We ran r2SCANh on BaY2NiO5 (Immm, orthorhombic) and found that its calculated E_gap is 3.2 eV. In experiments on it, the band gap is 2.3 eV (photoemission and inverse photoemission).